Computed values

CdZnSSe (space group Pmm2), ε_[010] = +3.6%, uniaxial
functional: HSE06@PBE
calculated band gap: 1.8 eV
experiment: Cd0.5Zn0.5S0.5Se0.5 (wurtzite, P63mc): band gap = 2.43 eV (film, 300 K, optical transmission)

MgInAlO4 (space group R3m), ε_[0001] = +1.2%, uniaxial
functional: SevenNet-l3i5 (machine-learned potential)
volume: 12 Å³/atom

C, atomically thin sheet, uniaxial strain ε_yy = -0.5%, y in-plane and ⊥ shortest lattice vector
functional: MACE-MPA-0 (machine-learned potential)
lowest optical phonon at the zone centre (negative if imaginary): 708.8 cm⁻¹

MnCo3PbGa3 (space group R3), -1% biaxial strain in the (0001) plane
functional: DFT-PBEsol
remark: doubtful
density of states within about 0.2 eV of the Fermi level: 0.380 states/eV per atom
spin polarisation near the Fermi level: -17.39 %

Pd3P (space group I-4)
functional: DFT (LDA)
lattice constant a: 9.679 Å
lattice constant c: 4.682 Å
density: 10.61 g/cm³
mean distance to the nearest neighbour: 2.381 Å
experiment: Pd3P (Pnma): density = 10.275 g/cm³ (x-ray)

HfSnSeS3, atomically thin sheet, -1% uniaxial strain along the shortest lattice vector
functional: DFT-PBEsol
lattice constant a: 7.180 Å
lattice constant b: 12.83 Å
mean distance to the nearest neighbour: 2.557 Å
height between the outermost atoms: 3.306 Å
shortest distance from Se to its first shell of neighbours: 2.652 Å
longest distance from Se to its first shell of neighbours: 2.726 Å

β-Li3PO4 (space group Pmn2_1)
functional: DFT (r2SCAN)
lowest optical phonon at the zone centre (negative if imaginary): 163.6 cm⁻¹
mean electronic relative permittivity: 2.443
long-wavelength refractive index (mean over directions): 1.563
experiment: refractive index = 1.55 (lithiophosphate, at 589 nm, least principal value)

wurtzite MgTe (space group P6_3mc)
functional: DFT-PBE
lattice constant a: 4.608 Å
lattice constant c: 7.501 Å
density: 3.658 g/cm³
mean distance to the nearest neighbour: 2.817 Å
shortest distance from Mg to its first shell of neighbours: 2.817 Å
longest distance from Mg to its first shell of neighbours: 2.823 Å
experiment: a = 4.53, c = 7.38 Å (wurtzite), density = 3.86 g/cm³ (hexagonal)

FeCo2 (space group R3m), +3% biaxial strain in the (10-10) plane, other dimensions held
functional: DFT-PBEsol
calculated band gap: 0.0 eV

WSSe, atomically thin sheet, uniaxial Δa/a_0 = +4% at fixed transverse dimensions, with a the shortest lattice vector
functional: WC
electron affinity: 4.1 eV

SnSiO4 (space group F-43m)
functional: DFT-PBEsol
volume: 22 Å³/atom

CsGaOSe (space group Pmm2)
functional: DFT-PBEsol
formation energy: -1.1 eV/atom

Sc2GaAlO6 (space group P-6m2), under biaxial strain of -0.75% in the (10-10) plane
functional: MACE-MPA-0 (machine-learned potential)
energy relative to the unstrained cell: 1.067 meV/atom
mean in-plane stress, positive in tension: -2.087 GPa

CuAu-ordered InGaSb2 (space group P-4m2)
functional: PET-OMat-S (machine-learned potential)
shear modulus (Hill average): 21.04 GPa
Young's modulus (Hill average): 53.48 GPa
elastic constant C11: 71.12 GPa
elastic constant C12: 16.40 GPa
elastic constant C13: 29.64 GPa
elastic constant C33: 56.26 GPa

BaMn3O4 (space group R-3c)
functional: PBE+U
largest spin moment on one atom: 4.490 μB

Pt3PdGe4 (space group Pm), ε_[010] = +1%, uniaxial
functional: DFT (r2SCAN)
longest distance from Pd to its first shell of neighbours: 3.009 Å
mean transverse strain: -0.337 %

Ge7C (space group C2/m)
functional: DFT-PBEsol
formation energy: 0.3 eV/atom

rutile HfO2
functional: DFT-PBE
remark: doubtful: it includes the strain energy of another functional's geometry
formation energy: -3.6 eV/atom
experiment: HfO2 (phase not stated): formation enthalpy = -1146 kJ/mol

Pd (space group Fm-3m), at 6 GPa
functional: PBE+SOC
density of states within about 0.2 eV of the Fermi level: 2.053 states/eV per atom
mean Fermi velocity: 2.915 10⁵ m/s

TiGe (space group F-43m), lattice parameters set to SnGe values
functional: DFT-PBE
remark: without LO-TO splitting
highest zone-center phonon frequency: 177 cm-1

Ta5WN6 (space group Cm)
functional: PET-OMAD-S (machine-learned potential)
formation energy: -1.2 eV/atom

TiTaSiGe (space group Pmmm)
functional: rev-vdW-DF2
calculated band gap: 0.0 eV

Mn3ZnN (space group Pm-3m)
functional: BLYP
remark: not the ground state
density of states within about 0.2 eV of the Fermi level: 0.888 states/eV per atom
spin polarisation near the Fermi level: -16.86 %
largest spin moment on one atom: 2.990 μB
experiment: ordered moment = 1 μB (cubic, for Mn, 4.2 K, Mn II site)

PtNi3Si4 (space group Pm), at 2.5 GPa
functional: DFT (LDA)
density of states within about 0.2 eV of the Fermi level: 0.263 states/eV per atom